1. Ca2InRh2 (P4/mbm): r²SCAN theoretical density 6.19 g/cm^3, energy of cohesion 4.04 eV atom⁻¹, electronic DOS g(EF) 0.32 per eV per atom
2. F4KLu (Cmcm): r²SCAN modulus of rigidity (G) 19 GPa, modulus of elasticity 48 GPa
3. Ba2Cd2Cu2S5 (C2/m): HSE computed direct gap Eg^dir 2.19 eV [experimental value: band gap 2.21 eV (UV-vis diffuse reflectance)]
4. KLiS2Zn (I-4m2): G₀W₀@r²SCAN min. Eg^dir (G0W0, r2SCAN start) 4.48 eV, smallest vertical gap minus band gap by single-shot GW on r2SCAN orbitals 0.05 eV
5. As5Pt7Y8 (P4/mmm): r²SCAN formation enthalpy -1.42 eV atom⁻¹
6. AgSbI4 (P2/m): r²SCAN+rVV10 computed VBM–CBM gap 1.36 eV
7. Tl7O2F3 (Cm): r²SCAN+rVV10 theoretical density 9.29 g/cm^3, E_compound − E_competing phases 66 meV/atom, energy of cohesion 3.29 eV atom⁻¹
8. AlF6Fe (Fm-3m): r²SCAN maximum magnetic moment on an individual atom 4.07 Bohr magnetons, magnetisation μ0M 0.00 T, magnetic energy difference ΔE = E_other − EFM (lowest-energy other order) -6 meV per magnetic atom
9. CO2 (R-3c): HSE computed direct gap Eg^dir 7.83 eV
10. InTeTi6 (Pm-3): GGA-PBE net magnetization 0.00 μB per atom
11. MoRe2S4 (P-1): r²SCAN volume 19.4 A^3/atom
12. demicheleite-(Cl) (BiClS) (Pnma), gap: HSE06, wavelength: 900, thickness: 500: HSE06 (with PBE's spin-orbit coupling added) computed band gap indirectness with SOC (E_dir − Eg) 0.08 eV
13. EuBi2 (I41/amd): r²SCAN theoretical density 9.85 g/cm^3, E_compound − E_competing phases 9 meV/atom, energy of cohesion 2.97 eV atom⁻¹, electronic DOS g(EF) 0.47 per eV per atom
14. Cu2O(SO4) (Fddd): r²SCAN theoretical density 4.46 g/cm^3, energy of cohesion 4.18 eV atom⁻¹ [experimental value: Cu2O(SO4) (dolerophanite, C2/m): density 4.171 g/cm³ (298 K, X-ray density, X-ray diffraction)]
15. PaSb2 (P4/nmm): r²SCAN maximum magnetic moment on an individual atom 0.55 Bohr magnetons, magnetisation μ0M 0.00 T, magnitude of the spin polarisation P at the Fermi energy 0.0 %, magnetic energy difference ΔE = E_other − EFM (lowest-energy other order) -5 meV per magnetic atom
16. BeCaO2 (Pna21): r²SCAN volume 10.9 A^3/atom
17. Ac2NiO6Re (P21/c): r²SCAN+U volume 13.0 A^3/atom
18. In2Nb2Pb13S3 (P-6m2): r²SCAN volume 27.1 A^3/atom
19. AgO3V (I-4m2): GGA-PBE theoretical density 3.27 g/cm^3, E_compound − E_competing phases 3 meV/atom, energy of cohesion 5.15 eV atom⁻¹ [experimental value: AgO3V (orthorhombic): density 5200 kg/m³]
20. Co2GeTi (Fm-3m): r²SCAN maximum magnetic moment on an individual atom 1.20 Bohr magnetons, magnetisation μ0M 0.48 T, magnitude of the spin polarisation P at the Fermi energy 100 %, magnetic energy difference ΔE = E_other − EFM (lowest-energy other order) 140 meV per magnetic atom [experimental value: saturation moment per atom 0.485 μB (L2_1)]
21. K3LiO4Si (C2): r²SCAN E_compound − E_competing phases 23 meV/atom
22. As3Gd4Te (Pm-3m): r²SCAN formation enthalpy -1.69 eV atom⁻¹
23. Mn2SnTa (Fm-3m): r²SCAN volume 16.2 A^3/atom
24. NpRu2Si2 (I4/mmm): GGA-PBE theoretical density 9.85 g/cm^3, E_compound − E_competing phases -58 meV/atom, energy of cohesion 6.16 eV atom⁻¹
25. BeLa2MgO5 (Imma): r²SCAN net magnetization 0.00 μB per atom
26. As2BaCr2 (I4/mmm): r²SCAN+rVV10 maximum magnetic moment on an individual atom 3.14 Bohr magnetons, magnetisation μ0M 0.00 T, magnitude of the spin polarisation P at the Fermi energy 0.0 %, magnetic energy difference ΔE = E_other − EFM (lowest-energy other order) -218 meV per magnetic atom [experimental value: ordered moment 1.88 μB (ThCr2Si2 type tetragonal, for Cr, 2 K, powder neutron diffraction)]
27. AlF6LiRb2 (P-3m1): r²SCAN0 computed VBM–CBM gap 11.34 eV
28. AuKTe2 (P4/mbm): r²SCAN theoretical density 5.98 g/cm^3, E_compound − E_competing phases -26 meV/atom, energy of cohesion 2.82 eV atom⁻¹
29. F6MgZr (Imma): HSE computed VBM–CBM gap 7.10 eV
30. LiPZn (P63mc): r²SCAN computed VBM–CBM gap 1.66 eV [experimental value: LiPZn (F-43m): band gap 2.04 eV (direct)]
31. ordered Hf0.75Ti0.25O2 (P2): r²SCANh volume 11.6 A^3/atom
32. AsFeMn3Si (Pmm2): r²SCAN theoretical density 6.31 g/cm^3, E_compound − E_competing phases 57 meV/atom, energy of cohesion 3.95 eV atom⁻¹, electronic DOS g(EF) 0.44 per eV per atom